Ge3S2Se4 (P-3m1) by HSE12s (remark: doubtful) -> computed direct band gap 0.865 eV
cubic NaCdIrH6 (No. 216), at 2.5 GPa by r2SCAN+SOC -> computed direct band gap 4.000 eV
rhombohedral BaPbTe2 (No. 160) by LDA -> computed direct band gap 1.240 eV
rhombohedral ordered In0.2Ga0.8P0.4As0.6 (No. 160), +2.4% biaxial strain in (0001), no Poisson relaxation by r2SCANh -> computed direct band gap 1.196 eV, E_strained − E_unstrained 14.69 meV atom⁻¹, average of the two in-plane principal stresses (tension taken as positive) 4.088 GPa
monoclinic Sn2TaNbO7 (No. 8), +3% strain along the [001] axis, no transverse cell relaxation by HSE06 -> computed direct band gap 2.901 eV
orthorhombic strontium molybdate(VI) (No. 63) by MN12-SX -> computed direct band gap 5.641 eV
tetragonal lanthanum copper oxysulfide (No. 129) by HSE06 -> computed direct band gap 2.985 eV [measured: band gap = 3.1 eV]
KAuH2 (R-3m) by HSE06 -> computed direct band gap 4.202 eV
rhombohedral Ga3VO7 (No. 160), +2% biaxial strain in (11-20), no Poisson relaxation by r2SCAN -> computed direct band gap 3.684 eV
SrNbOsGa (F-43m) by MN15-L -> computed direct band gap 0.638 eV
chalcopyrite beryllium silicon nitride, at 10 GPa by PBEsol -> computed direct band gap 3.398 eV
monoclinic Cu2InScO4 (No. 12), fixed Cu2InAlO4 cell by PBEsol+U -> computed direct band gap 2.499 eV
orthorhombic elemental fluorine (No. 69) by PBEsol+D3 -> computed direct band gap 2.540 eV
orthorhombic ordered Hg0.25Cd0.75Te (No. 38) by DD-RSH-CAM -> computed direct band gap 1.132 eV [measured: Hg0.25Cd0.75Te (alloy, F-43m): optical gap = 1.03 eV (film, electrodeposited, annealed at 300 C, optical absorption)]
rhombohedral TaSe2H (No. 160), fixed TaS2H cell by LDA -> computed direct band gap 1.709 eV
hexagonal BaCuP (No. 194) by HSE06 (remark: doubtful) -> computed direct band gap 0.936 eV